First-principles data

crystal  symmetry  theory  result  observed
Os$_2$CaAs$_2$  I4/mmm  DFT-r2SCAN  ΔH$_f$ -0.4 eV per atom  -
YSeF  P4/nmm  DFT-r2SCAN  V/N 18 Å^3/atom  YSeF (Pnma): volume 21.28 Å³/atom (diffraction)